[PBEsol] rhombohedral Ba1 Nb6 O21 Rb6 Sn1 (R3, no. 146): V/N = 13.4 Å³ per atom
[r2SCAN] hexagonal KF (potassium fluoride) (P6₃/mmc, no. 194): V/N = 18.7 Å³ per atom; vs measured: KF (Fm-3m): volume 19.11 Å³/atom (diffraction)